tetragonal Sr11P6O2 (space group P-4m2, #115), (1 0 1) slab
functional: r²SCAN
remark: may be polar
surface formation energy: 0.67 J m-2

Ti6Pd16Si7 (space group Fm-3m)
functional: r²SCAN
B0: 191 GPa

MoAs2Se (space group P-1)
functional: r²SCAN
volume: 21.2 A^3/atom

orthorhombic Ni5Rh2O8 (space group Immm, #71)
functional: r2SCAN+U
remark: the magnetic order is undecided
largest atomic magnetic moment: 1.70 μ_B
magnetic polarization J: 0.16 T
FM stabilisation energy against the most favourable competing order: -81.8 meV per magnetic atom

orthorhombic TiTaNbC3 (space group Imm2, #44), H interstitial
functional: r²SCAN
remark: in a cell of 12 atoms
binding energy Eb of one inserted H atom: -1.46 eV
ΔV on adding one H atom: 3.2 Å3

Ti4AgGa7Al4 (space group P-42m), (100) surface
functional: r²SCAN
surface formation energy: 1.63 J m-2

Pd22Se3 (space group C222)
functional: r²SCAN
remark: the magnetic order is undecided
net magnetization: 0.21 μ_B/atom

ramsdellite manganese dioxide (space group Pnma, #62)
functional: r2SCAN+U
volume: 10.0 A^3/atom
observed: volume 9.85 Å³/atom (diffraction)

triclinic KLa2CuMo4O16 (space group P1, #1)
functional: r²SCAN
heat of formation: -2.47 eV atom⁻¹

tetragonal MgPd3S4 (space group I4/mmm, #139)
functional: r²SCAN
heat of formation: -0.58 eV atom⁻¹

Mg2Ti3O8 (space group P4332)
functional: r2SCAN, with faces that a learned potential relaxed and DFT didn't
5 nm particle formation energy from slabs optimized with a machine learning potential rather than DFT: -3.123 eV atom⁻¹

ScCo2As (space group Fm-3m)
functional: r²SCAN
computed electronic band gap: 0.00 eV